Computed values

Hf2SrBaO6 (Fm-3m, No. 225); WC; volume 14.1 Å³/atom
Zr<sub>2</sub>PtNiSn<sub>2</sub> (R3m), uniaxial strain ε = +3% along [1-100]; GW (G₀W₀@PBE); calculated energy gap 0.86 eV
monoclinic nickel diphosphide (C2/c), +0.8% equibiaxial strain in (100); GGA-PBEsol; longest P bond length in the first coordination shell 2.238 Å; strain perpendicular to the (100) plane -0.743 %
La<sub>2</sub>Ba<sub>2</sub>CuO<sub>6</sub> (I4/mmm), keeping the Tl<sub>2</sub>Ba<sub>2</sub>CuO<sub>6</sub> lattice; r²SCAN; electronic density of states near the Fermi level (within about 0.4 eV) 0.118 states/eV per atom
CaCdO<sub>2</sub> (P4/mmm), +3.6% equibiaxial strain in (001); LAK (remark: doubtful); E(ε) − E(0) 24.98 meV atom⁻¹; ⟨σ<sub>∥</sub>⟩ (tension positive) 7.212 GPa
CsRbSnBr<sub>2</sub>Cl<sub>4</sub> (I-4m2), strained +4.5% in shear between [100] and [001]; GLLB-SC; calculated energy gap 3.96 eV
zinc blende silver(I) bromide, +1.5% equibiaxial strain in (001); r²SCAN; average electron effective mass 0.24 mₑ; vs measured: unstrained AgBr (Fm-3m): electron mass 0.2818 m_e (cyclotron resonance)
Y<sub>2</sub>GaAl<sub>2</sub>N<sub>5</sub> (R3m); PET-OMAD-S (machine-learned potential); bulk elastic modulus 142 GPa
Ru<sub>4</sub>C (Pm-3m); PET-OMat-S (machine-learned potential); enthalpy of formation 0.39 eV atom⁻¹
Y<sub>6</sub>ScInN<sub>8</sub> (C2/m); PET-OMat-S (machine-learned potential); enthalpy of formation -1.54 eV atom⁻¹
NiAs (Fm-3m); GGA-PBE (remark: doubtful); average Fermi velocity 7.884 10⁵ m/s
SbNbSe<sub>4</sub> (P-6m2); PBE+D3(BJ); electronic density of states near the Fermi level (within about 0.2 eV) 0.719 states/eV per atom
Ca<sub>2</sub>TiZrO<sub>6</sub> (P4/mmm); GGA-PBEsol; enthalpy of formation -3.17 eV atom⁻¹
Ti<sub>2</sub>VMoN<sub>2</sub> (Imm2), uniaxial strain ε = +1% along [010]; GGA-PBEsol; volume 11.7 Å³/atom
SbNbBi2I2 (P-6m2); LDA; electronic density of states near the Fermi level (within about 0.2 eV) 0.726 states/eV per atom
KSrVO4 (P212121); r²SCAN; net spin moment 0.00 Bohr magnetons per atom